Crystal, Symmetry, Functional, Result, expt.
Co2 O5 Sr2, "Pmmm, #47", "r²SCAN linear response, Monte Carlo", antiferromagnetic ordering temperature T_N from linear-response exchange parameters 668 K, "SrCoO2.5 (Ima2): Néel temperature = 537 K (by differential scanning calorimetry, on a polycrystal)"
LiBiTe2, Fd-3m, r²SCAN+rVV10, E_f -0.60 eV/atom, -